Computed values

SrCa3S4 (Cmmm) by DFT (PBEsol) -> directionally averaged hole effective mass (harmonic mean) 0.477 m0, VRH shear modulus G 39.58 GPa, VRH Young's modulus 97.12 GPa, ν$_H$ 0.227, polycrystalline longitudinal sound velocity 6.132 km s⁻¹, transverse sound velocity v$_t$ of the polycrystalline aggregate 3.645 km s⁻¹
BaLi$_4$P$_2$ (R$\bar{3}$m, No. 166) by DFT-LDA -> computed minimum direct band gap 1.232 eV
ZrHf$_3$Ge$_4$Sb$_4$ (I4mm, No. 107) by r2SCAN meta-GGA -> crystal density 9.331 g/cc, average nearest-neighbor distance ⟨d$_{NN}$⟩ 2.832 angstrom, cell length a 5.382 angstrom, lattice constant c 17.25 angstrom, avg. distance from Hf to its 9 NNs 2.931 angstrom, avg. distance from Zr to its 9 NNs 2.938 angstrom
Cd$_5$MgTe$_6$ (R3, No. 146) by r²SCAN0 -> computed minimum direct band gap 2.768 eV
InZnLaCa (Imm2, No. 44) by PBEsol+D3(BJ)+U -> density of electronic states g(E) within roughly 0.4 eV on either side of the Fermi level 0.603 states/eV per atom
AgMg$_2$Eu (Cmcm, No. 63) by DFT (PBEsol) -> total magnetic moment per atom 1.77 Bohr magnetons per atom
GaHgAsS (R3m, No. 160) by DFT-LDA -> formation energy from the elements -0.35 eV per atom
AlIn$_2$NAs$_2$ (P3m1, No. 156) by r2SCAN meta-GGA -> formation energy from the elements -0.20 eV per atom
Mg$_5$S$_2$SeTe$_2$ (R3m, No. 160) by r2SCAN meta-GGA -> formation energy from the elements -1.33 eV per atom
AlGa$_3$InN$_5$ (R3m, No. 160), +1.6% biaxial strain in the (0001) plane, other dimensions held by DFT (PBEsol) -> lowest ω$_{opt}$(Γ) (< 0 if imaginary) 68.72 cm⁻¹
cadmium germanium phosphide chalcopyrite by OFR2 -> formation energy from the elements -0.13 eV per atom [experiment: formation enthalpy -97.2 kJ/mol]
orthorhombic tungsten diphosphide, +2.25% shear strain between [010] and [100] by HSE06 hybrid DFT -> computed bandgap energy 0.00 eV [experiment: unstrained WP2 (Cmc21): band gap 0 eV (a metal, no gap)]